K3AuO (Pm-3m): calculated and measured properties

### Volume
| source | value | notes |
|---|---|---|
| LAK | 28.87 Å³/atom | calculated |
| SevenNet-0 (machine-learned potential) | 30.22 Å³/atom | calculated |
| MACE-MPA-0 (machine-learned potential) | 29.27 Å³/atom | calculated |
| PET-OMat-S (machine-learned potential) | 30.09 Å³/atom | calculated |
| PBEsol | 28.2 Å³/atom | calculated |
| PBE | 30.06 Å³/atom | calculated |
| PET-MAD-S 1.6 (machine-learned potential) | 28.47 Å³/atom | calculated |
| MACE-MPA-0+D3(BJ) (machine-learned potential) | 27.6 Å³/atom | calculated |
| r2SCAN+rVV10 | 27.75 Å³/atom | calculated |
| LDA | 25.97 Å³/atom | calculated |
| r2SCAN | 28.59 Å³/atom | calculated |
| rev-vdW-DF2 | 28.53 Å³/atom | calculated |
| BLYP+D3(BJ) | 26.86 Å³/atom | calculated |
| PW91 | 29.73 Å³/atom | calculated |
| measured | 28.78 Å³/atom | diffraction |

### Lattice constant a
| source | value | notes |
|---|---|---|
| r2SCAN | 5.229 Å | calculated |
| PBEsol | 5.205 Å | calculated |
| measured | 5.24 Å | X-ray diffraction |